1. orthorhombic Pb3MgSe2Te2 [Cmmm]: revTPSS atomic volume 29.7 A^3/atom
2. Mg4S2SeTe [P4/mmm]: PBEsol atomic volume 20.4 A^3/atom
3. monoclinic Ge6Se5Te [C2/m], under 8 GPa pressure: PBEsol atomic volume 20.0 A^3/atom
4. monoclinic Y2LaCaTe4 [P2/m], [001] axis strained uniaxially by -0.8%: PET-OMAD-S (machine-learned potential) atomic volume 29.6 A^3/atom
5. Ti4AgAl5 [P4/mmm], +2.4% uniaxial strain along [001]: EAM (force field) atomic volume 17.5 A^3/atom
6. triclinic Ti4CaSrO10 [P1]: PBEsol atomic volume 12.9 A^3/atom
7. hexagonal In2PtIrMg4 [P-6m2]: HSE06 atomic volume 19.4 A^3/atom
8. orthorhombic TiZrPb2O6 [Pmm2], biaxially strained by -0.75% in the (001) plane: PBEsol atomic volume 13.6 A^3/atom
9. hexagonal GaZr4SiC2 [P-6m2]: r2SCAN-L atomic volume 16.6 A^3/atom
10. hexagonal BiF3 [P63/mmc], under 5 GPa pressure: PBEsol+D3(BJ) atomic volume 12.1 A^3/atom; vs experimental value: BiF3 (Fm-3m) at ambient pressure: volume = 12.09 Å³/atom (295 K, diffraction)
11. rhombohedral Al4InP4Sb [R3m], biaxially strained by +1% in the (0001) plane: PET-OMAD-S (machine-learned potential) atomic volume 23.3 A^3/atom
12. tetragonal SnLa2BaO6 [P4/mmm]: PBEsol atomic volume 18.1 A^3/atom
13. hexagonal GaZnCo4N2 [P-6m2]: PET-OMat-S (machine-learned potential) atomic volume 10.4 A^3/atom
14. rhombohedral GeSi6C3 [R3m]: r2SCAN+rVV10 atomic volume 14.2 A^3/atom
15. triclinic Hg2SnZn3S6 [P1], [100] axis strained uniaxially by -3.6%: PBEsol atomic volume 22.8 A^3/atom
16. orthorhombic RhNi3Nb4 [Pmmm]: r²SCAN atomic volume 14.4 A^3/atom
17. hexagonal CuSrSi [P63/mmc]: HSE06 atomic volume 23.0 A^3/atom
18. cubic Al3Ta [Fm-3m]: PBEsol atomic volume 16.1 A^3/atom; vs experimental value: Al3Ta (I4/mmm): volume = 15.75 Å³/atom (293 K, diffraction)
19. Hf2ZrGe2 [P4/mbm]: SG4 atomic volume 18.5 A^3/atom
20. orthorhombic In2AlPdRh2Zr3 [Amm2]: r²SCAN atomic volume 18.5 A^3/atom
21. orthorhombic InCo2Lu [Pmma]: PET-OMat-S (machine-learned potential) atomic volume 17.3 A^3/atom
22. Al2TiO5 [Pnnm], at 10 GPa: r²SCAN atomic volume 11.0 A^3/atom
23. stannite Cu2ZnGeS4 [I-42m]: PBEsol+D3(BJ) atomic volume 17.8 A^3/atom
24. ZnSiO3 [R3c]: PBEsol atomic volume 8.4 A^3/atom; vs experimental value: ZnSiO3 (C2/c): volume = 11.05 Å³/atom (diffraction)